| Compound | Space group | System | Functional | Remark | Result | experimental value |
|---|---|---|---|---|---|---|
| ZnAs₂(001) | P4₃2₁2 | 19.3 Å thick layer | PBEsol+U | - | calculated band gap 1.1 eV | bulk ZnAs2 (P21/c): band gap 1.05 eV (a direct gap, at an unstated temperature, from exciton absorption spectra) |
| Sn4Cd4S4Te3Se | Fmm2 | - | PBEsol | - | formation energy -0.4 eV/atom | - |
| LiNbO3-type ZnSnO₃ | R3c | Sc substitutional on Zn, 1-in-8 replacement | BEEF-vdW | doubtful: it includes the strain energy of another functional's geometry | substitution energy -4.5 eV | - |
| Ti₄VGe₃ | C2/c | - | PBEsol | - | density of states within about 0.4 eV of the Fermi level 0.865 states/eV per atom | - |
| CsCaMnCl₆ | C2 | O substitutional on Cl (site 1 of 3), 1-in-18 replacement | r2SCAN | - | net spin moment of the cell 11 μB; largest spin moment on one atom 3.765 μB | - |
| In₅AlAs₆ | P31m | neutral As vacancy (site 1 of 3), 36-atom cell, chemical potentials of the pure elements | r²SCAN+D3(BJ)-ATM | doubtful | formation energy 3.1 eV | - |
| Pt₃Al | I4/mcm | - | LDA | - | density of states within about 0.4 eV of the Fermi level 0.515 states/eV per atom | - |
| Rb₂Cu₂STe | Amm2 | Sb substitutional on S, 1-in-6 replacement | r2SCAN | - | substitution energy 2.4 eV | - |
| Cu₂HPS₄ | P1 | - | HSE12s | - | calculated band gap 2.6 eV | - |
| Tl₂ZrS₃ | P2₁/m | Sb substitutional on Zr, 1-in-4 replacement | r²SCAN+rVV10+SOC | - | substitution energy 5.1 eV | - |
| MgScPt | P31m | Au substitutional on Pt (next to 6 Mg and 3 Sc), 1-in-18 replacement | LDA | - | density of states within about 0.4 eV of the Fermi level 0.791 states/eV per atom | - |
| SrAu₂Ag₂ | I4/mmm | - | PBEsol | - | lattice constant a 4.111 Å; lattice constant c 12.91 Å; density 10.61 g/cm³; mean distance to the nearest neighbour 2.831 Å; shortest distance between two atoms 2.687 Å | - |
| Mg₃La₃Pt₂Pd(101̄0) | P6̄2m | 6.6 Å thick layer | HSEsol | - | calculated band gap 0.0 eV | - |
| V₇Ge(100) | I4/mmm | 10.5 Å thick layer | r²SCAN+SOC | - | calculated band gap 0.0 eV | - |
| Pt3Te2 | R32 | (10-11) surface, 14.1 Å film | PET-MAD-S 1.6 (machine-learned potential) | - | surface energy 0.7 J/m2 | - |
| In₃NAsSb(010) | Cm | 8.2 Å thick layer | LDA | - | calculated band gap 0.6 eV | - |
| Hf₃Si | I4/mmm | neutral Hf vacancy (site 2 of 2), 36-atom host supercell, Hf-rich regime | LDA | doubtful: it includes the strain energy of another functional's geometry | formation energy 1.6 eV | - |
| PbCO₂Cl | C2/m | P substitutional on C, 1-in-8 replacement | r2SCAN | doubtful: the cell's symmetry or starting geometry may have kept it from a lower structure | substitution energy 0.3 eV | - |
| RhAl₈(001) | I4/mmm | 7.9 Å thick layer | rev-vdW-DF2 | doubtful | density of states within about 0.2 eV of the Fermi level 0.360 states/eV per atom | - |
| FeIr₂Pt | I4̄m2 | - | PBEsol | - | lattice constant a 3.802 Å; lattice constant c 7.580 Å; density 19.26 g/cm³; mean distance to the nearest neighbour 2.684 Å; shortest distance between two atoms 2.684 Å | - |
| HfPo | P63/mmc | - | HSEsol | - | density of states within about 0.2 eV of the Fermi level 0.278 states/eV per atom | - |
| CuNi₂TeO₆ | R3 | - | PBEsol | - | density of states within about 0.4 eV of the Fermi level 0.442 states/eV per atom; spin polarisation near the Fermi level -56.68 %; largest spin moment on one atom 1.397 μB | - |
| CaScZn₄ | F4̄3m | Lu substitutional on Sc, 1-in-4 replacement | r2SCAN | - | substitution energy 0.0 eV | - |
| NbIrCo(112̄0) | P6₃/mmc | 8.4 Å thick layer | LDA | - | work function 4.9 eV | - |